Computed values

Q: What does r2SCAN give for TaZr₂B₆ (space group P6/mmm)?
A: The electronic density of states near the Fermi level (within about 0.2 eV) is 0.191 states/eV per atom.

Q: What does PBEsol give for WTa₃Hf₂C₆ (space group P3̄m1)?
A: The min. optical phonon freq. at Γ (imag. as negative) is 78.88 1/cm.

Q: What does r2SCAN give for YBaS₂F (space group P4/mmm)?
A: The mean atomic volume is 24.8 Å³/atom.

Q: What does r²SCAN+SOC give for Ca2AgCd (space group P4/mmm) (remark: doubtful)?
A: The mean carrier speed at the Fermi energy is 5.603 10⁵ m/s.

Task: estimate the AM05 result for CrTi₄ (space group I4/m) (biaxially strained by +3% in the (001) plane).
Answer: mean atomic volume 16.0 Å³/atom

Task: estimate the PBEsol result for Fe₂MnSi (space group Fm3̄m) (under +2.4% shear between [110] and [001]).
Answer: min. optical phonon freq. at Γ (imag. as negative) 244.7 1/cm

Q: What does r²SCANh give for Ba3As2P4N8O6 (space group P-1) (+2.4% uniaxial strain along [001], other dimensions held)?
A: The calculated band gap is 5.09 eV.

Task: estimate the optPBE-vdW result for YRu2Zn2C (space group P4/mmm).
Answer: electronic density of states near the Fermi level (within about 0.2 eV) 0.501 states/eV per atom

Task: estimate the r2SCAN result for Be2TeO (space group Cm).
Answer: electron effective mass 0.84 mₑ

Q: What does HSE06 give for YAgF4 (space group P4/mmm)?
A: The onset of the high-absorption region (α ≥ 10/μm) is 7.706 eV, the optical reflectivity at a wavelength of 589 nm is 4.098 %, the real part of the complex refractive index at 589 nm is 1.508, the extinction coefficient κ (λ = 589 nm) is 0.000, the real part of the complex refractive index at 193 nm is 1.651 and the extinction coefficient κ (λ = 193 nm) is 0.024.

Q: What does rVV10 give for MnSF (space group P3m1) (remark: not the ground state; without LO-TO splitting)?
A: The highest-frequency Γ mode without LO–TO splitting is 319 1/cm.

Q: What does r²SCAN+D3(BJ)-ATM give for MoSiGe (space group P3₂12) (biaxially strained by +0.75% in the (0001) plane)?
A: The strain energy is 1.857 meV atom⁻¹ and the mean in-plane stress σ∥ (positive = tensile) is 2.788 GPa.

Q: What does PBEsol give for Mg₅SeTe₄ (space group I4̄m2)?
A: The static dielectric constant κ is 7.9.

Task: estimate the HSE06 result for Ru₂YSb₂ (space group I4/mmm).
Answer: calculated band gap 0.00 eV

Q: What does LAK give for Pd3Ag (space group Pm-3m) (-1.5% biaxial strain in the (001) plane)?
A: The electronic density of states near the Fermi level (within about 0.2 eV) is 0.961 states/eV per atom.

Q: What does PET-OMAD-S (machine-learned potential) give for L11 CuPt (space group R3̄m) (under biaxial strain of +4.5% in the (112̄0) plane, other dimensions fixed)?
A: The min. optical phonon freq. at Γ (imag. as negative) is 83.80 1/cm.

Q: What does LDA give for ZnZrSb₂ (space group Amm2) (lattice fixed to that of ZrAlSb₂)?
A: The calculated band gap is 0.00 eV.

Task: estimate the r2SCAN result for Cd₅MgSe₄Te₂ (space group P3m1).
Answer: mean atomic volume 30.5 Å³/atom

Q: What does r2SCAN give for GaGe₃C₃N (space group Pm)?
A: The mass per unit volume is 5.946 g/cc, the average distance from each atom to its closest neighbor is 1.955 Å, the lattice constant a is 5.275 Å, the length of lattice vector b is 3.213 Å, the unit cell dimension c is 5.564 Å and the interaxial angle β in the conventional cell is 90.08 deg.

Q: What does HSE06 give for Sn₂Pb₃CdTe₆ (space group Pm) (at p = 3 GPa)?
A: The calculated band gap is 0.00 eV.

Q: What does CAM-B3LYP+SOC give for Ag₂KPS₄ (space group I4̄2m)?
A: The mean atomic volume is 23.8 Å³/atom.
Experiment gives it a volume of 22.56 Å³/atom (diffraction).

Q: What does optB88-vdW give for WNbSSe₃ (space group P3m1) (at p = 8 GPa)?
A: The calculated band gap is 0.00 eV.

Task: estimate the PBEsol result for Ti₃MoCN (space group Amm2) (remark: without LO-TO splitting).
Answer: highest-frequency Γ mode without LO–TO splitting 738 1/cm

Q: What does PET-OMAD-S (machine-learned potential) give for MoN (molybdenum mononitride) (space group P6₃/mmc) (biaxially strained by -2.4% in the (101̄0) plane) (remark: without LO-TO splitting)?
A: The highest-frequency Γ mode without LO–TO splitting is 680 1/cm.

Q: What does rVV10 give for PtHgCl₆ (space group C2/m) (uniaxial strain ∥ [001]: -1.5%)?
A: The strain energy is 0.472 meV atom⁻¹ and the stress along the uniaxial loading direction (positive for tension) is -0.405 GPa.

Q: What does MACE-MPA-0 (machine-learned potential) give for TlSrRbCl₆ (space group P312) (remark: without LO-TO splitting)?
A: The highest-frequency Γ mode without LO–TO splitting is 232 1/cm.

Task: estimate the AM05 result for Zn₂Mg₂Na₄SbAs₃ (space group Fmm2) (remark: doubtful: the cell and its end members may not have kept one structure).
Answer: excess enthalpy over a mechanical mixture of P4̄m2 Na₂MgZnAs₂ and P4̄m2 Na₂MgZnSb₂ 8.660 meV atom⁻¹

Q: What does HSE06 give for CuFeSe2 (space group P-4m2) (remark: not the ground state)?
A: The calculated band gap is 0.00 eV.

Task: estimate the r²SCAN+SOC result for Nb6MoRh (space group Cmmm).
Answer: electronic density of states near the Fermi level (within about 0.2 eV) 0.583 states/eV per atom

Task: estimate the vdW-DF-cx result for Ge₂Si (space group I4̄m2) (under +4.5% shear between [001] and [110]).
Answer: strain energy 9.060 meV atom⁻¹ and shearing stress (τ) 2.842 GPa

Task: estimate the SG4 result for InY₂O (space group R3̄m).
Answer: electronic density of states near the Fermi level (within about 0.2 eV) 0.348 states/eV per atom and mean carrier speed at the Fermi energy 5.005 10⁵ m/s

Q: What does HISS give for Ti₃Te₂Se (space group R32)?
A: The calculated band gap is 0.00 eV.